Within PBE+D3(BJ), rhombohedral InTe (R3m, #160) is found to have a computed energy gap of 0.24 eV. Experiment gives InTe (I4/mcm) a band gap of 0.22 eV (polycrystal, optical absorption).
Within r2SCAN meta-GGA, tetragonal NTaTi (P4/nmm, #129) (-0.5% biaxial strain in the (100) plane) is found to have a computed energy gap of 0.00 eV.
Within HSE06@PBE, monoclinic Cl4Hf (P2/c, #13) (+1% uniaxial strain along [100]) is found to have a computed energy gap of 5.44 eV.
hexagonal AlGeNTi (P-6m2, #187) (at 1.5 GPa) was studied in r2SCAN meta-GGA, where its computed energy gap equals 0.00 eV.
tetragonal O6RuSr2Ti (P4/mbm, #127) was studied in TPSS, where its computed energy gap equals 0.00 eV.
monoclinic HfPtSe4 (P2/m, #10) (at 2 GPa) was studied in rev-vdW-DF2, where its computed energy gap equals 0.00 eV.
Within PBEsol0, orthorhombic ordered CsPbCl1.5I0.5Br (Pmm2, #25) is found to have a computed energy gap of 2.97 eV.
monoclinic AgBi3Na2S6 (C2/m, #12) was studied in DFT-LDA, where its computed energy gap equals 0.71 eV.
Within HSE06@PBE, spinel In2O4Zn (+1% biaxial strain in the (001) plane) is found to have a computed energy gap of 2.57 eV.
monoclinic Ni3PdSi4 (Pm, #6) (+0.75% biaxial strain in the (001) plane) was studied in WC, where its computed energy gap equals 0.00 eV.
LaBiAl2O6 (R32) was studied in PBE0@PBE, where its computed energy gap equals 4.56 eV.
Within PBE0, cassiterite (O2Sn) (at 5 GPa) is found to have a computed energy gap of 3.73 eV. When O2Sn (P42/mnm) at ambient pressure is measured, the band gap is 3.5 eV (approximate).
Within PBE0@PBE, orthorhombic BiLiSeTe (Pmn21, #31) is found to have a computed energy gap of 1.81 eV.
rhombohedral C5HfSi4 (R3m, #160) was studied in DFT (PBEsol), where its computed energy gap equals 1.17 eV.
Within HSE06@PBE, hexagonal AlInO3 (P63/mmc, #194) (+0.75% biaxial strain in the (0001) plane) is found to have a computed energy gap of 3.92 eV.
Within WC, hexagonal-diamond Ge (+3% shear strain between [1-100] and [0001]) is found to have a computed energy gap of 0.00 eV.
Within DFT-LDA, Cu5AuSn2 (Amm2) is found to have a computed energy gap of 0.00 eV.
Within DFT (PBEsol), BaSrCu2O4 (Amm2) is found to have a computed energy gap of 0.00 eV.
monoclinic GeO8Si2Zr (C2/m, #12) (at 6 GPa) was studied in DFT (PBE), where its computed energy gap equals 3.13 eV.
gamma-CuTi (-1% uniaxial strain along [001]) was studied in DFT (PBEsol), where its computed energy gap equals 0.00 eV.
Cu2In2SSe3 (C2) was studied in HSE06 hybrid DFT, where its computed energy gap equals 0.58 eV. Measurements on CuInSe1.5S0.5 (alloy, I-42d) find a band gap of 1.1 eV (film, 295 K, optical transmission).
rhombohedral AsGePPb (R3m, #160) was studied in PBE+D3(BJ), where its computed energy gap equals 0.30 eV.
Within DFT-LDA, tetragonal Al8Cu4Lu (I4/mmm, #139) is found to have a computed energy gap of 0.00 eV.
Within BLYP, tetragonal Pb4S3Se2Sn (I4mm, #107) (+1% uniaxial strain along [100]) (remark: doubtful: the gap is so narrow that the bands may be crossed or inverted) is found to have a computed energy gap of 0.14 eV.